DFT results

Formula	Symmetry	Case	Functional	Remark	Result	measured
O3 Si1 Zn1	Ibam	niobium dopant on a zinc site, 25% Nb doping	DFT-PBEsol	doubtful: the moment doesn't fit the electron count, so bands are partly filled on this k-mesh	calculated width of the largest electronic gap close to E_F 2.844 eV; calculated HOMO-LUMO energy gap ΔE_HL 0.000 eV	-
Hg1 Te1	P3_221	manganese dopant on a mercury site, 1 of 12 replaced	HISS	-	calculated width of the largest electronic gap close to E_F 1.489 eV; calculated HOMO-LUMO energy gap ΔE_HL 1.489 eV; net spin magnetization integrated over the cell 5 Bohr magnetons; largest atomic spin magnetic moment 4.693 Bohr magnetons	undoped Hg1 Te1 (F-43m): band gap 0 eV (a semimetal, at an unstated temperature)
CdSiN2	Pna21	P substituting for N (site 2 of 2), 1 in 16	hybrid DFT (HSE06)	-	calculated width of the largest electronic gap close to E_F 2.122 eV; calculated HOMO-LUMO energy gap ΔE_HL 2.122 eV	-
Cl7 Mo2 O2 Tl1	P-1	-	DFT-PBEsol	-	calculated width of the largest electronic gap close to E_F 1.150 eV; calculated HOMO-LUMO energy gap ΔE_HL 0.521 eV	-
Mg2SeTe	R3m	-	GW (G0W0@r2SCAN)	-	calculated width of the largest electronic gap close to E_F 3.149 eV; calculated HOMO-LUMO energy gap ΔE_HL 3.149 eV	-
Al1 F5 K1 Rb1	Pmmm	neutral rubidium self-interstitial, 32-atom host supercell	PBEsol+D3(BJ)	-	calculated width of the largest electronic gap close to E_F 6.110 eV; calculated HOMO-LUMO energy gap ΔE_HL 0.000 eV	-
Bi1 O6 Sn2 Ta1	R3	aluminum dopant on a tin site (site 2 of 2), 1 of 8 replaced	hybrid DFT (HSE06)	-	calculated width of the largest electronic gap close to E_F 2.637 eV; calculated HOMO-LUMO energy gap ΔE_HL 0.000 eV	-
cubic InN	-	nickel dopant on an indium site, 1 of 16 replaced	PBE0	-	calculated width of the largest electronic gap close to E_F 1.245 eV; calculated HOMO-LUMO energy gap ΔE_HL 1.245 eV; net spin magnetization integrated over the cell 3 Bohr magnetons; largest atomic spin magnetic moment 1.884 Bohr magnetons	undoped InN (zincblende, F-43m): band gap 0.61 eV (direct)
Mg1 Pb1 S3 Sn1	P3m1	-	PBE0-1/3+SOC	-	calculated width of the largest electronic gap close to E_F 1.334 eV; calculated HOMO-LUMO energy gap ΔE_HL 1.334 eV	-
Au1 K2 Na3 O4	C2/m	neutral vacant sodium site (site 1 of 2), 30-atom host supercell	vdW-DF2	-	calculated width of the largest electronic gap close to E_F 1.685 eV; calculated HOMO-LUMO energy gap ΔE_HL 0.000 eV	-
ordered WSe0.5Te1.5	-	vanadium dopant on a tungsten site (next to 2 Se and 4 Te) in a sheet, 1 of 12 replaced	hybrid DFT (HSE06)	-	calculated width of the largest electronic gap close to E_F 1.257 eV; calculated HOMO-LUMO energy gap ΔE_HL 0.000 eV	-
Cl3 Sn1 Tl1	R3c	selenium dopant on a chlorine site, 1 of 18 replaced	hybrid DFT (HSE06)	-	calculated width of the largest electronic gap close to E_F 1.417 eV; calculated HOMO-LUMO energy gap ΔE_HL 0.000 eV	-
Cs2ThCl6	Fm-3m	-	hybrid DFT (HSE06)	-	calculated width of the largest electronic gap close to E_F 6.497 eV; calculated HOMO-LUMO energy gap ΔE_HL 6.497 eV	-
Ga2 Te5	I4/m	-	hybrid DFT (HSE06)	-	calculated width of the largest electronic gap close to E_F 1.641 eV; calculated HOMO-LUMO energy gap ΔE_HL 1.641 eV	Ga2 Te5 (I4/m): smallest direct gap 1.36 eV (film, optical absorption corrected for scattering)
chalcopyrite CuBSe2	I-42d	-	M08-SO	-	calculated width of the largest electronic gap close to E_F 4.555 eV; calculated HOMO-LUMO energy gap ΔE_HL 4.555 eV	-
Be2Si2P3As	C2	-	DFT (r2SCAN)	-	calculated width of the largest electronic gap close to E_F 1.286 eV; calculated HOMO-LUMO energy gap ΔE_HL 1.286 eV	-